1. ordered W0.5Mo0.5 (P2_1/m): AM05 V/N 15.5 Å³ per atom
2. NiCuTe (F-43m), at 5 GPa: DFT-HSE06 V/N 15.8 Å³ per atom
3. ordered Sc0.4Ga0.2Al0.4N (R3m): SevenNet-0+D3(BJ) (machine-learned potential) V/N 9.6 Å³ per atom
4. MgZnIn (P-62m): WC V/N 19.9 Å³ per atom
5. CuAg3In2 (P2/m): DFT-r2SCAN V/N 17.9 Å³ per atom
6. NbNi2Si2 (Fmmm): rMS-RPBEl V/N 12.8 Å³ per atom
7. Ta2O5 (C2/m): AM05 (remark: doubtful: a label or description may not fit the structure that was computed) V/N 18.0 Å³ per atom [experimental value: Ta2O5 (Pmmm): volume = 12.73 Å³/atom (diffraction)]
8. ReMoS3Te (P3m1), at 6 GPa: optB88-vdW V/N 18.3 Å³ per atom